Hf3ZrC2N2 in C2/m, monoclinic was studied in PBE, where its volume equals 12.2 Å³/atom.
Within PBEsol, FeCoPtNi in Pmmm, orthorhombic ((010) plane strained biaxially by +1.6%) is found to have a net moment of 1.39 μB/atom. When unstrained FeCoPtNi (alloy, Fm-3m) is measured, the saturation moment per atom is 1.452 μB (50 K, isothermal magnetization).
Within LDA, CaAg4Cd2Sn in R-3m, rhombohedral is found to have an energy of formation of -0.13 eV/atom.
A sheet of InGaS2 (-2% biaxial strain in its plane) was studied in PBE, where its theoretical smallest direct gap equals 2.269 eV.
TaNbAs2 in Imm2 was studied in LDA, where its lowest optical phonon at the zone centre (negative if imaginary) equals 135.7 cm⁻¹.
FeSb2O4 in P42/mbc was studied in LDA (remark: doubtful: it includes the strain energy of another functional's geometry), where its energy of formation equals -1.34 eV/atom.
Within LDA, Mn2PtNi in Pmmm, orthorhombic ((001) plane strained biaxially by +1.5%) (remark: doubtful) is found to have a longest distance from Pt to its first shell of neighbours of 2.659 Å and a strain normal to the (001) plane of -0.814 %.
Within PBEsol, HfTa2MoC4 in R3m, rhombohedral (ε_[1-100] = -1.5%, uniaxial) is found to have a volume of 10.9 Å³/atom.
Within PET-OMat-S (machine-learned potential), W3MoSi8 in P2/m, monoclinic (ε_[001] = +0.8%, uniaxial) is found to have an energy relative to the unstrained cell of 1.003 meV/atom and a uniaxial stress, positive in tension of 3.028 GPa.
Within r2SCAN, Pb4SSeTe2 in Pmm2 (+0.8% biaxial strain in the (001) plane) is found to have a hole mass (harmonic mean over directions) of 0.136 m_e.
Within GFN1-xTB (tight binding), WMoSe4 in P-6m2, hexagonal ((0001) plane strained biaxially by +2.4%) is found to have a hole mass (harmonic mean over directions) of 0.589 m_e, an energy relative to the unstrained cell of 11.81 meV/atom and a mean in-plane stress, positive in tension of 3.925 GPa.
Within MACE-MPA-0 (machine-learned potential), SnWO5 in Amm2, orthorhombic (remark: without LO-TO splitting) is found to have a top optical phonon of 838 cm-1.
Within PBE, HfTi2VO8 in Cmm2, orthorhombic is found to have a net moment of 0.08 μB/atom.
Within PBE+D3, P-gold monobromide ((001) plane strained biaxially by +2.4%) is found to have a hole mass (harmonic mean over directions) of 0.702 m_e, an energy relative to the unstrained cell of 3.529 meV/atom and a mean in-plane stress, positive in tension of 0.799 GPa.
Ge8SSe3Te4 in Pm, monoclinic (ε_[010] = +1.6%, uniaxial) was studied in HSE06@PBE, where its theoretical band gap equals 0.75 eV.
Within PBE, w-boron nitride in P6_3mc, hexagonal is found to have a volume of 6.0 Å³/atom. As measured, BN (F-43m) has a volume of 5.91 Å³/atom (diffraction).
Pt5Ni3Ge2Si6 in Pm, monoclinic was studied in PBEsol, where its density of states within about 0.4 eV of the Fermi level equals 0.281 states/eV per atom.
Within HSE06@PBE, rhombohedral aluminium carbide (biaxially strained by +1.6% in the (0001) plane, cell otherwise fixed) is found to have a theoretical smallest direct gap of 2.968 eV.
barium hydride in Pnma, orthorhombic was studied in PBEsol (remark: without LO-TO splitting), where its top optical phonon equals 966 cm-1.
Within HSE06, InGaPAs in R3m, rhombohedral (same cell size and shape as InGaPSb) is found to have a theoretical smallest direct gap of 0.167 eV.
Within MACE-MPA-0 (machine-learned potential), Li2LaGa in Fm-3m, cubic (remark: without LO-TO splitting) is found to have a top optical phonon of 303 cm-1.
Within PBEsol, orthorhombic barium indate (under uniaxial strain of +2% in the [100] direction, other dimensions fixed) (remark: doubtful) is found to have a hole mass (harmonic mean over directions) of 0.713 m_e.
Within PBEsol, V2InO4 in Fd-3m, cubic (same cell size and shape as V2AlO4) is found to have a theoretical band gap of 0.00 eV.
Within MACE-MPA-0 (machine-learned potential), In3AlAs4 in R3m, rhombohedral is found to have a volume of 28.0 Å³/atom.